Crystal  Symmetry  Functional  Atomic volume [Å³ per atom]  measured
palladium ditelluride (PdTe₂)  P3̄m1  HSE06 hybrid DFT  24.4  volume = 23.90 Å³/atom (113 K, diffraction)